Simulation summary

DFT-r2SCAN run on Sc3PdGa5 (space group P-62m) finished: atomic volume = 17.4 A^3/atom
DFT-r2SCAN run on Gd3Pd2 (space group P21/c, #14) finished: atomic volume = 24.5 A^3/atom
r2SCAN+rVV10 run on Tl4AgPu3S8 (space group R-3m) finished: atomic volume = 25.6 A^3/atom
DFT-r2SCAN run on AlO9P3 (space group P-3c1, #165) finished: atomic volume = 12.3 A^3/atom; vs experiment: volume 12.20 Å³/atom (293 K, diffraction)
DFT-r2SCAN run on Cu6MnZn (space group P-6m2, #187) finished: atomic volume = 12.1 A^3/atom
r2SCAN+rVV10 run on Rb6MoP4 (space group P63mc) finished: atomic volume = 34.7 A^3/atom
r2SCAN+rVV10 run on CLa3Se2 (space group C2/c, #15) finished: atomic volume = 26.0 A^3/atom
DFT-r2SCAN run on CaCuGe2 (space group Cmcm, #63) finished: atomic volume = 19.1 A^3/atom
DFT-r2SCAN run on B2Ca3N4 (space group C2/m, #12) finished: atomic volume = 13.9 A^3/atom
DFT-r2SCAN run on ZrPd2Cu (space group Pmmn) finished: atomic volume = 15.5 A^3/atom
r2SCAN+U run on B4CeGa3O12 (space group R32, #155) finished: atomic volume = 9.8 A^3/atom
r2SCAN+rVV10 run on C13H11CuN3O6 (space group P-1, #2) finished: atomic volume = 9.3 A^3/atom
DFT-r2SCAN run on BaZnIn (space group C2/m) finished: atomic volume = 29.6 A^3/atom
r2SCAN+rVV10 run on AcMgGeI (space group R-3m) finished: atomic volume = 33.5 A^3/atom
DFT-r2SCAN run on Au2CLa6N (space group P21/c, #14) finished: atomic volume = 26.2 A^3/atom
r2SCAN+rVV10 run on tetragonal Br5PbTl3 finished: atomic volume = 32.2 A^3/atom; vs experiment: volume 34.10 Å³/atom (diffraction)